Computed values

Measurements on RhGa (Pm-3m) find a = 3.01 Å (CsCl type). rVV10 predicts that B2 RhGa (Pm-3m) has a lattice constant a of 3.062 Å. r2SCANh predicts that antifluorite potassium telluride (on the r2SCAN+rVV10 structure) has a computed band gap of 3.1 eV. In experiments on UO2 (Fm-3m), the ordered moment is 1.74 μB (fluorite, for U, 5 K). AM05 predicts that UO2 (Fm-3m) has a spin moment of U of 1.65 μB. In the lab, Ti2CS (P63/mmc) shows a volume of 12.49 Å³/atom (diffraction). MS2 gives Ti2CS (P63/mmc) a volume of 12 Å³ per atom.